DFT results

Formula  Symmetry  Case  Method  Remark  Cell volume per atom [Å^3/atom]  experiment
orthorhombic Nb3VCr2Co2  Fmm2  -  DFT-PBEsol  -  13.5  -
LiPtSn  F-43m  -  DFT-PBEsol  -  19.2  -
cubic Cd6SnO8  Fm-3m  P = 2 GPa  DFT (r2SCAN)  -  13.7  -
rhombohedral AgIn4I5  R-3m  -  hybrid DFT (HSE06)  -  39.9  -
titanite-type CaGe2O5  C2/c  at 8 GPa  MACE-MPA-0 (machine-learned potential)  -  11.2  CaGe2O5 (P1) at ambient pressure: volume 11.28 Å³/atom (diffraction)
orthorhombic La2AgAuIn4  Amm2  -  DFT (r2SCAN)  -  24.9  -
rhombohedral Ag3Cu2NiIn2  R3m  P = 15 GPa  DFT-PBEsol  -  14.2  -
delafossite silver gallium oxide  R-3m  -  optB88-vdW  -  12.6  AgGaO2 (Pna21): volume 13.59 Å³/atom (293 K, diffraction)
trigonal Hf3Zr2VN6  P3m1  biaxial ε_∥ = +2%, (0001) plane  r²SCAN+D3(BJ)  -  11.5  -
trigonal ErCu2As2  P-3m1  -  MACE-MPA-0 (machine-learned potential)  -  18.5  -
CoTi2S4  C2/m  -  GFN1-xTB (tight binding)  doubtful: it relaxed to a cell whose proportions differ from the given one's by over 8%  15.4  -
Co8P8Te5Se3  P1  -  DFT-PBEsol  -  15.6  -